First-principles data

compound	symmetry	theory	remark	computed energy gap [eV]	experiment
Eu₃US₆	R3̄	HSE06 hybrid DFT	-	0.0	-
Mg2Pt3Si	R-3m	HSE06 hybrid DFT	-	0.0	-
Sr2Fe2O5	Ima2	HSE06 hybrid DFT	-	3.3	Sr2Fe2O5 (Ima2): band gap = 2.0 eV (film, optical transmission edge)
C₂₄H₈	Cmc2₁	HSE06 hybrid DFT	-	1.6	-
LiSn₂F₅	Cc	HSE06 hybrid DFT	-	4.2	-
YCuMg₁₄O₁₆	P4/mmm	HSE06 hybrid DFT	-	2.2	-
NiCo₃Te₈	R3̄m	r2SCAN+rVV10	-	0.0	-
LiMn(SO₄)F	P1̄	HSE06 hybrid DFT	-	6.0	-
LaPuPd₂As₂O₂	P4mm	HSE06 hybrid DFT	-	0.0	-
CoReO4	Cmmm	HSE06 hybrid DFT	-	2.0	-
Na2MgS2	Ibam	HSE06 hybrid DFT	-	3.8	-
Mg(HSO₄)₂·H₂O	P2₁/c	HSE06 hybrid DFT	-	8.1	-
MgGa₆Sn	Amm2	r2SCAN meta-GGA	-	0.0	-
ScAgSn₂	P4/mmm	r2SCAN meta-GGA	-	0.0	-
Rb5CuSb2	R-3m	HSE06 hybrid DFT	-	1.4	-
BiIrBr₆	C2	HSE06 hybrid DFT	-	2.6	-
strontium zinc oxide	Pnma	GW (G0W0@r2SCAN)	-	4.4	SrZnO2 (Pnma): band gap = 3.95 eV (nanostructure, optical absorption edge)
Na₃TmSc₂Se₆	C2/m	HSE06 hybrid DFT	4f levels left out	2.4	-
Ta₂Fe₃Si	P6₃/mmc	HSE06 hybrid DFT	-	0.0	-
Pb₂OsO₅(OH)	Cm	HSE06 hybrid DFT	-	1.3	-
Sr₅InSi₂	I4/mcm	r2SCAN meta-GGA	-	0.0	-
CaPd₆Si₄	P6̄m2	r2SCAN meta-GGA	-	0.0	-
Ti₅Al₂Sn	I4/mcm	r2SCAN meta-GGA	-	0.0	-
Ba₂CaSi₂O₆	R3̄m	r2SCAN meta-GGA	-	3.7	-